{"compound": "hexagonal perovskite Ba5Ta4O15", "system": "substitutional Sc on the Ba site (site 1 of 3), site fraction 1/5", "method": "DFT (r2SCAN)", "a-axis lattice constant [angstrom]": 5.754, "c lattice constant [angstrom]": 11.71, "volume change per atom [%]": -2.095}
{"compound": "Ta2RuRhCo2Al2", "space_group": "P-4m2, tetragonal", "method": "SCAN+rVV10", "DOS near EF (about ±0.4 eV) [states/eV per atom]": 0.314, "spin polarization around the Fermi energy [%]": 96.56, "max. atomic spin moment ms [μB]": 1.457}
{"compound": "MgGa2(110) surface", "space_group": "I4/mmm, tetragonal", "system": "6.4 Å thick film", "method": "PBEsol+D3(BJ)", "remark": "doubtful", "DOS near EF (about ±0.2 eV) [states/eV per atom]": 0.383}
{"compound": "LiPoO2Br", "space_group": "P21/m", "system": "(001) surface, 7.2 Å film", "method": "r²SCAN+D3(BJ)-ATM", "E_surf [J/m²]": 0.93}
{"compound": "NiAs-type baria", "space_group": "P6_3/mmc, hexagonal", "system": "substitutional Lu on the Ba site, dopant: Lu, 6.25%", "method": "DFT (r2SCAN)", "remark": "doubtful", "M_tot per cell [μB]": 0.338, "max. atomic spin moment ms [μB]": 0.008}
{"compound": "PdPt2NiS8", "space_group": "C2/m, monoclinic", "method": "HSE06+D3", "energy of mixing ΔE_mix (reference states: Pt3NiS8 and Pd3NiS8, both in space group R-3m) [meV per atom]": 0.5}
{"compound": "FeCo3", "space_group": "Pm-3m, cubic", "method": "AM05", "net magnetic moment μ [μB per atom]": 1.84}
{"compound": "KRhO2", "space_group": "R-3m, rhombohedral", "system": "substitutional N on the O site, dopant: N, 25%", "method": "DFT (PBEsol)", "remark": "doubtful: the moment doesn't fit the electron count, so bands are partly filled on this k-mesh", "M_tot per cell [μB]": 0.537, "max. atomic spin moment ms [μB]": 0.221}
{"compound": "Sc2S2Te(010) surface", "space_group": "Immm, orthorhombic", "system": "7.6 Å thick film", "method": "EV93", "electron affinity χ [eV]": 3.69}
{"compound": "TaIrCu2Ni2", "space_group": "Imm2, orthorhombic", "method": "SevenNet-l3i5 (machine-learned potential)", "isotropic shear modulus μ (Hill approximation) [GPa]": 45.09, "E_VRH [GPa]": 125.2, "maximum zone-centre vibrational frequency of the computational cell [cm^-1]": 396.8, "energy of mixing ΔE_mix (reference states: TaIrCu4 and TaIrNi4, both in space group F-43m) [meV per atom]": -7.096, "ν (Hill average)": 0.388, "polycrystalline longitudinal sound velocity [km/s]": 4.257}
{"compound": "Cr2Rh3Zn", "space_group": "P4/mmm", "system": "(101) surface, 11.3 Å film", "method": "DFT (r2SCAN)", "remark": "doubtful", "E_surf [J/m²]": 2.23}
{"compound": "GeBiSbTe4", "space_group": "P2, monoclinic", "system": "neutral Sb-on-Bi antisite (site 1 of 2), 28 atoms/cell", "method": "AM05", "theoretical E_gap (HOMO-LUMO) [eV]": 0.000}
{"compound": "Tl3InCu2Cl4Br4", "space_group": "Amm2, orthorhombic", "method": "DFT (PBEsol)", "density [g/cm^3]": 6.108, "nearest-neighbor distance averaged over all atoms [angstrom]": 2.651, "a-axis lattice constant [angstrom]": 6.708, "b [angstrom]": 6.698, "c lattice constant [angstrom]": 15.93, "Tl–neighbour distance averaged over the 9 closest atoms [angstrom]": 3.298}
{"compound": "tetragonal YNbO4", "space_group": "I41/a", "method": "hybrid DFT (HSE06)", "theoretical largest energy gap near the Fermi level [eV]": 5.575, "theoretical E_gap (HOMO-LUMO) [eV]": 5.575, "measured": "YNbO4 (C2/c): band gap 4.1 eV (powder, absorption edge and luminescence excitation)"}
{"compound": "Ca5Ga3", "space_group": "Fmmm, orthorhombic", "system": "substitutional Sr on the Ca site (4-fold site), site fraction 1/20", "method": "r²SCAN+SOC", "DOS near EF (about ±0.4 eV) [states/eV per atom]": 0.727}
{"compound": "Ti2Ni3Cu3", "space_group": "R32, rhombohedral", "method": "hybrid DFT (HSE06)", "theoretical energy gap [eV]": 0.00}